Calculated properties

Tl2GeClBr5 (I4mm); HSE06 hybrid DFT; formation energy from the elements -0.82 eV atom⁻¹
Ti4MoIr3 (I4/mmm, tetragonal); HSE06 hybrid DFT; formation energy from the elements -0.95 eV atom⁻¹
La4CuIn3 (P4/mmm, tetragonal); DFT (PBEsol); formation energy from the elements -0.42 eV atom⁻¹
FePSe4 (C2/m, monoclinic); DFT-LDA (remark: doubtful: it includes the strain energy of another functional's geometry); formation energy from the elements -0.20 eV atom⁻¹
CdMoIr2 (P4/mmm, tetragonal); HSE06 hybrid DFT; formation energy from the elements -0.17 eV atom⁻¹
BaBi2 (Cmcm, orthorhombic); r2SCAN meta-GGA; formation energy from the elements -0.76 eV atom⁻¹
Ta2CSeTe (P3m1, trigonal); rev-vdW-DF2; formation energy from the elements -0.68 eV atom⁻¹
La2AgSb2O (C2/m, monoclinic); SevenNet-0 (machine-learned potential); formation energy from the elements -1.60 eV atom⁻¹
V2In (Cmcm, orthorhombic); RPA@r2SCAN (remark: doubtful: the cells may differ in a second way, such as a distortion that only some of them made, so their differences needn't come from the stated change); formation energy from the elements 0.06 eV atom⁻¹
C10H8BrNO2S (P-1, triclinic); r2SCAN+D3(BJ); formation energy from the elements -0.11 eV atom⁻¹
KCu2PSe4 (I222, orthorhombic); HSE06 hybrid DFT; formation energy from the elements -0.49 eV atom⁻¹
Al3PAs2 (I-4m2); PET-OMat-S (machine-learned potential); formation energy from the elements -0.52 eV atom⁻¹
AgCdPS4 (I-4, tetragonal); HSE06 hybrid DFT; formation energy from the elements -0.42 eV atom⁻¹
potassium hexafluorobromate (R-3m, rhombohedral); BEEF-vdW (remark: doubtful: it includes the strain energy of another functional's geometry); formation energy from the elements -1.60 eV atom⁻¹
WMo3S4Te4 (P-6m2, hexagonal); rev-vdW-DF2; formation energy from the elements -0.55 eV atom⁻¹
SnB2Te4 (I422, tetragonal); vdW-DF-cx (remark: doubtful: it includes the strain energy of another functional's geometry); formation energy from the elements 0.17 eV atom⁻¹
C2HgN2S2 (Cmce, orthorhombic); r2SCAN+D3(BJ); formation energy from the elements 0.59 eV atom⁻¹; vs experimental value: C2HgN2S2 (thiocyanate, C2/m): formation enthalpy = 48 kcal/mol (single crystal)
WTiO4 (I41md); DFT (PBEsol); formation energy from the elements -2.49 eV atom⁻¹
Ti6PdSe2 (P-62m, hexagonal); DFT-LDA (remark: doubtful: it includes the strain energy of another functional's geometry); formation energy from the elements -0.71 eV atom⁻¹
MgCdZn2Te4 (I-4m2); MACE-MPA-0 (machine-learned potential); formation energy from the elements -0.36 eV atom⁻¹
Ba2Pd2SeS3 (Ima2, orthorhombic); optB88-vdW (remark: doubtful: it includes the strain energy of another functional's geometry); formation energy from the elements -1.49 eV atom⁻¹
CaHfSiO5 (C2/c, monoclinic); HSE06 hybrid DFT; formation energy from the elements -3.39 eV atom⁻¹
LaGe3 (P63/mmc, hexagonal); r2SCAN-L; formation energy from the elements -0.46 eV atom⁻¹
Al4SnSiS2 (I-4, tetragonal); HSE06 hybrid DFT; formation energy from the elements -0.37 eV atom⁻¹
CsBrF2 (R-3m, rhombohedral); SCAN (remark: doubtful: it includes the strain energy of another functional's geometry); formation energy from the elements -1.96 eV atom⁻¹
HfZrCN (P4mm, tetragonal); optB86b-vdW; formation energy from the elements -1.55 eV atom⁻¹
iron platinum (R-3m, rhombohedral); r2SCAN meta-GGA; formation energy from the elements -0.19 eV atom⁻¹; vs experimental value: FePt (P4/mmm): formation enthalpy = -46 kJ/mol, or -0.2384 eV/atom (high-temperature direct synthesis calorimetry)
Sc5Ag4Al (P4/mmm, tetragonal); DFT (PBEsol); formation energy from the elements -0.34 eV atom⁻¹
ScVSb (I4/mmm); r2SCAN meta-GGA; formation energy from the elements -0.61 eV atom⁻¹
NbCoGe (Pnma, orthorhombic); N12 (remark: doubtful: it includes the strain energy of another functional's geometry); formation energy from the elements -0.69 eV atom⁻¹
CaYCo2Si (Imm2, orthorhombic); DFT (PBEsol); formation energy from the elements -0.37 eV atom⁻¹
AuGaTe2 (I-42d, tetragonal); MS0; formation energy from the elements -0.27 eV atom⁻¹